Simulation summary

HSE06 run on (001) tetragonal La2IrRhB2N2 surface [P-4m2], 7.5 Å slab finished: calculated electronic band gap = 0.0 eV
HSE06 run on AgAlO2 [P63/mmc] finished: calculated electronic band gap = 2.9 eV; vs experimental value: AgAlO2 (Pna21): band gap 2.95 eV (powder)
PBEsol run on (10-10) trigonal Y3As2Bi surface [P-3m1], 7.2 Å slab finished: calculated electronic band gap = 0.0 eV
optB88-vdW run on orthorhombic Y2LuSc3Pd6 [Immm] finished: calculated electronic band gap = 0.0 eV
HISS run on hexagonal LaIrGe [P63/mmc] finished: calculated electronic band gap = 0.0 eV; vs experimental value: LaIrGe (tI12 (LaPtSi), I41md): band gap 0 eV (a metal, no gap)
HSE06 run on (100) monoclinic Pd5Au surface [C2/m], 9.0 Å slab finished: calculated electronic band gap = 0.0 eV
HSE06@PBE run on (100) orthorhombic Cd3SSeTe surface [Imm2], 6.5 Å slab finished: calculated electronic band gap = 2.0 eV
HSE06 run on tetragonal Ti2RuNi2Al5 [P4/mmm] finished: calculated electronic band gap = 0.0 eV
optB88-vdW run on (100) triclinic BaI4 surface [P-1], 17.2 Å slab finished: calculated electronic band gap = 1.5 eV
HSE06 run on (11-20) rhombohedral InGa4AsSb4 surface [R3m], 8.6 Å slab finished: calculated electronic band gap = 1.2 eV
HSE06 run on Zr2Ta3Si4 [P21/c], (010) surface, 10.2 Å film finished: calculated electronic band gap = 0.0 eV
HSEsol+SOC run on (001) perovskite SrIrO3 surface, 11.0 Å slab finished: calculated electronic band gap = 0.4 eV; vs experimental value: bulk SrIrO3 (Pnma): band gap 0 eV (a metal, no gap)
GAM run on (100) monoclinic SrAgTaS4 surface [P21/m], 11.8 Å slab finished: calculated electronic band gap = 1.8 eV
r2SCAN run on (010) orthorhombic MgSc6Cu5 surface [Cmmm], 13.8 Å slab finished: calculated electronic band gap = 0.0 eV
r2SCAN run on (001) monoclinic ScSbO4 surface [P21/c], 5.3 Å slab finished: calculated electronic band gap = 2.8 eV
HSE06 run on silver nickelate, (100)-oriented film, film thickness ~10 Å, plane indexed on the ordered lattice, S replacing the outermost O atoms (remark: doubtful) finished: calculated electronic band gap = 1.1 eV